| Formula | Space group | System | Theory | Calculated E_gap [eV] | experiment |
|---|---|---|---|---|---|
| CGe5Si2 | P3m1 | +3% uniaxial strain along [11-20], other dimensions held | PBE | 0.00 | - |
| CuPr2S4 | I4/mmm | at 2 GPa | PBEsol | 0.00 | - |
| tin tetrachloride | P2/c | - | HSE03 | 3.37 | - |
| 4H-SiC | P63mc | +1% biaxial strain in the (11-20) plane | r2SCAN | 2.46 | unstrained SiC (4H, P63mc): band gap = 3.26 eV (300 K) |
| ordered Ba0.5Sr0.5TiO3 | I4mm | - | GLLB-SC | 3.89 | Ba0.5Sr0.5TiO3 (alloy, Pm-3m): band gap = 3.46 eV (film, optical absorption edge) |
| AgB2H8Na | P3m1 | - | PW91 | 3.53 | - |
| AlIn6SnZr10 | P-31m | - | AM05 | 0.00 | - |
| B2Br8Mg | P-3m1 | at 2 GPa | LDA | 1.34 | - |
| Pb2SnTiO6 | R3m | - | GW (G0W0@PBE) | 3.64 | - |
| B6P | R-3m | - | HSE06@PBE | 3.21 | band gap = 3.3 eV (300 K, indirect) |
| hcp lithium | P63/mmc | +2% uniaxial strain along [11-20], other dimensions held | AM05 | 0.00 | unstrained Li (phase not stated): band gap = 0 eV (a metal, no gap) |
| ordered Rb0.5K0.5LuS2 | C2/m | - | PBE | 2.34 | - |
| silicon nitride | P63/m | at 20 GPa | HSE06@PBE | 6.03 | Si3N4 (amorphous) at ambient pressure: band gap = 5.0 eV (approximate value) |
| B2 HfPt | Pm-3m | - | r2SCAN+rVV10 | 0.00 | - |
| Al4HfZrC5 | R3m | -1% biaxial strain in the (11-20) plane | r2SCAN | 0.00 | - |
| MgGeN2 | R3m | at 10 GPa | GW (G0W0@PBE) | 1.74 | MgGeN2 (Pna21): band gap = 4.28 eV (film, optical transmittance) |